bcc Mo(110) / Sc-terminated CrB-type ScSi(010) junction, bottom-up, matched 12:6 in-plane cells, ≤ 1.7% lattice strain, aligned close-packed directions
functional: DFT-PBEsol
remark: the same calculation in r2SCAN missed its lab check; an idealized interface
Wad of the Mo/ScSi interface with Mo below: 2.84 J/m2

an adlayer of atomic P on Pt(111), 1.29 nm² cell
functional: rev-vdW-DF2
remark: the surface itself rearranges
work function of the adsorbate-covered surface at 9.3 per nm²: 5.11 eV
Δq_Bader per adsorbate (mean, negative for electron gain) at 9.3 nm⁻²: 0.32 e
work function of the adsorbate-covered surface at 11.7 per nm²: 4.95 eV
Δq_Bader per adsorbate (mean, negative for electron gain) at 11.7 nm⁻²: 0.24 e

AlN [P63mc], recoiling Al atom, wurtzite structure, bonded to 4 N, 192-atom cell at 0 K, kicked along [0.78 0.11 -0.89 -1], 52° from pointing at a bonded neighbour, on a line that passes 1.0 Å from the Al atom 4.2 Å ahead, one trajectory after a recoil of 42.8 eV
functional: RPBE on r²SCAN geometries
remark: not checked against measurements
trajectory maximum of E_pot − E_pot(perfect crystal): 31.24 eV

slab model of the orthorhombic Pca21 ZrO2 (110) surface (free-standing, 8 cation layers), bulk spontaneous polarization along [001], 2×1 surface supercell, clean faces
functional: r²SCAN on r²SCAN+rVV10 geometries
remark: not checked against measurements
surface energy (mean of both faces): 1.65 J/m2
energy with respect to the bulk monoclinic (P21/c) phase: 529.4 meV per cation
energy of the parent bulk crystal relative to the bulk monoclinic (P21/c) phase: 50.0 meV per cation
magnitude of the vacuum potential step across the slab: 0.00 eV

isolated Cu adatom on W(110) with 0.25 ML of Cu substituted into the surface layer
functional: DFT-PBEsol
remark: the same calculation in r2SCAN+rVV10 missed its lab check on metal adatoms; the added element's arrangement is assumed
ΔE_ads from the free atom (negative = exothermic): -3.992 eV

SiH2Cl2(a) → SiHCl2(a) + H(a) on the Mo(110) facet
functional: RPBE//rev-vdW-DF2
remark: it probably has a faster way to split; further bonds break past the saddle
forward activation barrier from the adsorbed reactant: 0.03 eV
transition-state energy relative to the gas-phase reactant: -1.63 eV

Ti2SnC MAX phase, r2SCAN-relaxed structure
functional: r²SCAN + Boltzmann transport with a constant mean free path
remark: not checked against measurements
relative resistivity change in a transverse magnetic field (orbital effect, averaged over three axes, B times mean free path of 100 T nm): 0.54 %
relative resistivity change in a transverse magnetic field (orbital effect, averaged over three axes, B times mean free path of 1000 T nm): 22 %
orbital magnetoresistance with field parallel to current (average of three axes, B times mean free path = 100 T nm): 0.25 %
orbital magnetoresistance with field parallel to current (average of three axes, B times mean free path = 1000 T nm): 6.5 %

hexagonal CdS, point defect Zn_{i}
functional: hybrid DFT (HSE06)
remark: a lower state may be missing; a charge may not be stable; this method missed its lab check
(+/2+) defect level above the top of the valence band: 1.89 eV
(+/2+) defect level below the bottom of the conduction band: 0.34 eV
(0/+) defect level above the top of the valence band: 2.00 eV
(0/+) defect level below the bottom of the conduction band: 0.22 eV

InGaZnO4 in the amorphous phase, O atom (bonded to 3 In; 2.53 Å from the defect) at an O vacancy holding one H (charge +1; as H on metal; the missing O was bonded to 3 In and 1 Ga; nearest metals In at 1.9 Å, In at 2.1 Å, Ga at 2.4 Å, In at 2.4 Å and Ga at 3.3 Å)
functional: HSE06 on r²SCAN geometries
remark: such values missed their lab check; a learned potential made the glass; includes a lasting rearrangement of the glass
¹⁷O quadrupolar coupling constant C_Q: 6.08 MHz

W-substituted (112)[1-10] STGB (Mo site) of C11b MoSi2, boundary loaded with 2.44 solute atoms per nm²
functional: DFT (r2SCAN)
remark: the solute's site lies off the boundary plane
shortest W-Si contact: 2.59 Å
net Bader charge of the W solute atom: 0.32 e
expansion normal to the boundary relative to the clean boundary: 0.00 Å

isolated Cr atom on a suspended pristine 1T-ZrS2 monolayer
functional: r²SCAN+rVV10
remark: not checked against measurements; may not be converged; assumes that the spin changes freely
ΔE‡ for passage through the sheet, relative to the landing site: 3.16 eV

P–Pb pair (neutral atoms, isolated), most stable electronic state found within the spin-unrestricted approach
functional: scalar-relativistic r²SCAN
total spin squared ⟨S²⟩ at an interatomic distance of 2.2 Å: 0.76

polar orthorhombic ZrO2 (space group 29) with cation-site Sc at 6.25% and compensating O vacancies on 1.56% of the O sublattice, biaxially strained (+3%) (001) film, single Zr30Sc2O63 SQS, coherent polarization reversal, O-crossing path through Pbcm (cation planes traversed)
functional: r²SCAN+rVV10
mean anion–cation relative displacement: 0.774 Å
average effective charge carried by an anion during switching: -2.09 e

the gas-phase reaction CH3NCHC(CH2)OH → CH3NCHCCH + H2O
functional: PBE0-D3(BJ)
remark: not checked against measurements
heat of reaction, ΔH, at 298 K: 178.5 kJ/mol
reaction entropy ΔS at T = 298 K and p = 1 bar: 169 J/(mol K)

Al [Fm-3m], pair formed by an off-center S_Al substitutional defect and an interstitial O atom, periodic simulation cell of 108 sites
functional: DFT (r2SCAN)
O–S distance in the lowest-energy configuration found: 3.01 Å

a-Si3N4 slab terminated by NH2 (4.3 nm⁻²) and NH (4.3 nm⁻²), reaction [C4H7O2]* + MoCl5 → Cl* + [C4H7O2]MoCl4 at a full inhibitor layer of butanoic acid (bound by nPrCOOH + NH2* → C4H7O2* + NH3; 4.3 per nm²), at a gas pressure of 10 Pa, in a 1.16 nm² simulation cell
functional: transition-state theory on optB88-vdW//r²SCAN+rVV10
remark: not checked against measurements; a structure isn't fully relaxed; from a constrained structure, not a true saddle; its edge-sharing tetrahedra may be unusually reactive; its electronic state is in doubt; one patch of a glass that a learned potential made; other bonds change too; the slab has a lower form; with estimated vibrations
log10 of the forward rate constant from the adsorbed state (s⁻¹) at 400 °C: -22.1

Al in place of one Co atom 0.2 Å below the Al/Co-terminated CoAl(110) surface
functional: RPBE on rescaled rev-vdW-DF2 geometries
remark: the same calculation in rev-vdW-DF2 missed its lab check on pure metals
substitution energy of Al for Co relative to solid Al and ferromagnetic bulk Co: -0.04 eV
E_seg (vs. equivalent site 4.1 Å deep, negative when this site is preferred): -1.67 eV

alpha-Al2O3 [R-3c], Ge_{Al}-V_{O}, charge 0, spin 1/2, about C1 symmetry, nucleus: Al with 5 O at 1.82 to 1.98 Å, 3.18 Å from the atom with the most spin
functional: DD-PBE0 on HSE06 geometries
remark: the isotropic part lacks core polarization
a_iso(²⁷Al): 102 MHz
axial part b of the aluminum-27 hyperfine interaction (A∥ = A_iso + 2b): 8.45 MHz

bare (-111)-oriented monoclinic HfO2 surface, ordered monolayer of the sulfonic acid C6H6O3S (R-SO3H → RSO3* + H*, R = phenyl, H* on a surface anion)
functional: r²SCAN+rVV10 on rev-vdW-DF2 geometries
remark: this kind of calculation missed its lab check
optimal packing density in terms of energy per molecule, comparing 2.29 and 4.58: 2.29 molecules/nm²

tetragonal SrTiO3 [I4/mcm], W on Ti's site, charge +2
functional: DFT (r2SCAN)
remark: such values missed their lab check
initial-state O 1s core-level binding-energy shift relative to the perfect crystal, averaged over 6 atoms 1.9 Å from the defect center: 0.64 eV
initial-state O 1s core-level binding-energy shift relative to the perfect crystal, averaged over 2 atoms 4.3 Å from the defect center: 0.09 eV

Cl-terminated Si0.5Ge0.5(100)-(2×1) with one Cl per dimer atom, etch step (*Ge)2(*GeCl)SiCl + HCl(g) → (*Ge)(*GeCl)SiCl2 + *GeH (HCl breaking the Si-Ge back bond), at the silicon atom that originally has one 2.04 Å Si-Cl bond and 2.38, 2.39 and 2.46 Å Si-Ge bonds, losing the 2.38 Å bond, 1.22 nm² per cell
functional: r²SCAN+rVV10
remark: one random arrangement of the alloy
Δμz per cell (TS − initial surface, z pointing out of the surface): -0.06 e Å
transition-state Hirshfeld charge of the reacting germanium atom: 0.06 e
transition-state Hirshfeld charge of the reacting silicon atom: 0.17 e
transition-state Hirshfeld charge of the reacting chlorine atom: -0.17 e
transition-state Hirshfeld charge of the reacting hydrogen atom: -0.04 e
change Δp in the outward component of the cell's electric dipole moment from the starting surface to the final state with products adsorbed: 0.00 e Å

a shorted capacitor of wurtzite AlN (0001) between Ru(0001) electrodes, 12 cation planes thick, hcp Ru strained to fit the film, abrupt single-domain model, at the interface that the polarization points toward
functional: r²SCAN+rVV10
remark: not checked against measurements
out-of-plane separation Δz between the film's outermost cations and the electrode's terminating plane: 2.49 Å
Δz_buckling (first electrode layer): 0.04 Å
total Bader charge in the interface-side half of the electrode slab: -5.53 e/nm²
⟨q_Bader⟩ of the film's outermost N atoms: -2.38 e
signed distance from the film's outermost cation plane to its outermost nitrogen atom (outward positive): -0.62 Å

Si–Si scission by aqueous N(CH3)4⁺/OH⁻ in Si(SiH3)(OH)2-SiH3 (Si cluster model), 1 M pre-complexed etchant, +3 explicit H2O, associative route
functional: ωB97M-V/C-PCM//B3LYP-D4
remark: this method missed its lab check; the change with temperature is unreliable
log10 k (Eyring, per bond, k in s⁻¹, 80 °C, 1 M preassociated etchant): 4.8

Ru(0001) slab, initially bare, with Cl surface coverage of 7.9 atoms per square nanometre, 0.76 nm² slab cell
functional: r²SCAN+rVV10
number of broken back bonds per cell: 0.0

slab of Pca2_1 ZrO2(111) in contact on both sides with the (111) surface of short-circuited rhodium electrodes, single-domain film of 6 cation layers, sharp interfaces, fcc Rh electrodes strained to the film lattice, P relative to cubic fluorite
functional: r²SCAN+rVV10
remark: not checked against measurements
Pz(mid-film structure) − Pz(cubic fluorite) at zero field: 33.9 μC/cm²
electric displacement at the centre of the film: 34.3 μC/cm²
perpendicular strain ε⊥ at the centre of the film, measured from bulk with the same in-plane lattice: 0.0 %
bulk value of the average out-of-plane cation–anion polar shift: 0.17 Å

gas-phase ligand exchange Pt(MeCp)(CH3)3 + Zn(C2H5)2 → Pt(C2H5)(MeCp)(CH3)2 + Zn(C2H5)(CH3)
functional: PW6B95-D3(BJ)//ωB97X-D3(BJ)
remark: not checked against measurements
reaction enthalpy ΔHr (298 K): -21.0 kJ/mol

bare NiAl(110), reaction [C6H6N]* + Hf(NMe2)4 → NMe2* + [C6H6N]Hf(NMe2)3 (Hf(NMe2)4 = tetrakis(dimethylamido)hafnium) at a full inhibitor layer of aniline (bound by aniline → C6H6N* + ½ H2; 4.3 per nm²), 0.92 nm² cell
functional: optB88-vdW//r²SCAN+rVV10
remark: not checked against measurements; an inhibitor lifts off the surface, over an unknown barrier; from a constrained structure, not a true saddle; its electronic state is in doubt
apparent barrier (transition state vs. separated reactants): 3.59 eV
transition-state energy relative to the adsorbed state: 4.60 eV

clean (100) surface of TiN, Ru atom (bonded to 4 O, and to N of the surface) of intact adsorbed RuO4, surface coverage 0.86 nm⁻²
functional: r²SCAN ΔSCF on r²SCAN+rVV10 geometries
remark: not checked against measurements; partly dissociated, with a bond stretched by over 18%; less sure for a transition metal in a compound
Ru 3d5/2 BE shift from Ru with 4 bonded O neighbors in RuO4 vapor (WF of the adsorbate-free surface added): -12.46 eV
initial-state Ru 3d5/2 binding energy shift (vs. Ru bound to 4 O in gaseous RuO4, work function of the adsorbate-free surface added): -8.33 eV
screening contribution to the Ru 3d5/2 binding energy shift with respect to Ru bound to 4 O in gaseous RuO4, with the work function of the adsorbate-free surface added: -4.13 eV

YNi2Si2 [I4/mmm]
functional: DFT (r2SCAN)
lattice constant a: 3.948 Å
cell parameter along the c axis: 9.491 Å
measured: a = 3.963, c = 9.544 Å (powder X-ray diffraction)

MoOCl4* + SiH3* → MoOCl3* + SiH3Cl* step on the (110) surface of Mo3Si with Si termination
functional: RPBE//rev-vdW-DF2
remark: further bonds break past the saddle
activation barrier with respect to the separately adsorbed reactants: 0.66 eV

gas-phase electron-impact dissociative ionization e + MoCl4(NH2) → MoCl3(NH2)⁺ + Cl + 2e
functional: B2GP-PLYP-D3(BJ)//ωB97X-D3(BJ)
remark: not checked against measurements
thermodynamic threshold energy at 0 K: 10.46 eV

gaseous Au, name: gold atom
functional: ωB97M-V//ωB97X-D3(BJ)
remark: not checked against measurements
electron affinity (adiabatic): 1.87 eV